Q: What does HSE06+D3 give for α-krypton difluoride?
A: The calculated energy band gap is 5.42 eV.

Task: estimate the rev-vdW-DF2 result for CuO2F (C2221) (-3% biaxial strain in the (001) plane).
Answer: atomic volume 10.4 Å^3/atom

Q: What does PET-OMat-S (machine-learned potential) give for triclinic Rb2S4SeTe (P1) ([001] axis strained uniaxially by +1.2%)?
A: The E_strain is 0.131 meV/atom and the uniaxial stress (+ tensile, − compressive) is 0.101 GPa.

Q: What does PET-OMat-S (machine-learned potential) give for rhombohedral LaMnP2 (R-3m)?
A: The polycrystalline shear modulus in the Voigt-Reuss-Hill approximation is 42.60 GPa, the aggregate Young's modulus Y (VRH) is 114.5 GPa, the elastic tensor component C11 is 178.0 GPa, the elastic tensor component C12 is 77.99 GPa, the elastic tensor component C13 is 94.71 GPa and the elastic tensor component C33 is 220.1 GPa.

Task: estimate the PBEsol result for tetragonal InLa2Ni4Si3 (P-4m2).
Answer: atomic volume 16.7 Å^3/atom

Task: estimate the r²SCAN result for trigonal Mo4NiRu (P3m1) (under 7.5 GPa pressure).
Answer: atomic volume 14.3 Å^3/atom

Task: estimate the r²SCAN+rVV10 result for trigonal CuGeO5Sc2 (P3m1).
Answer: formation energy per atom -2.32 eV/atom

Task: estimate the PBEsol result for tetragonal CuIr3Si4Zr2 (P-4m2).
Answer: mean density of states in a window of roughly ±0.2 eV centred on EF 0.429 states/eV per atom, polycrystalline shear modulus in the Voigt-Reuss-Hill approximation 42.22 GPa, aggregate Young's modulus Y (VRH) 118.4 GPa, elastic tensor component C11 243.6 GPa, elastic tensor component C12 154.4 GPa and elastic tensor component C13 201.0 GPa

Task: estimate the PBEsol result for hexagonal CdMoN2 (P6_3mc) (keeping the ZnMoN2 lattice).
Answer: mean density of states in a window of roughly ±0.2 eV centred on EF 0.071 states/eV per atom

Task: estimate the r²SCAN result for orthorhombic yttrium scandate (Pnma).
Answer: atomic volume 12.3 Å^3/atom

In experiments on AlPO4 (P3221), the volume is 12.88 Å³/atom (298 K, diffraction).
Q: What does SevenNet-l3i5 (machine-learned potential) give for orthorhombic aluminum phosphate (Cmcm)?
A: The atomic volume is 10.0 Å^3/atom.

Task: estimate the HSE06 result for SrLaCd2Si2 (Pmma).
Answer: mean density of states in a window of roughly ±0.4 eV centred on EF 0.445 states/eV per atom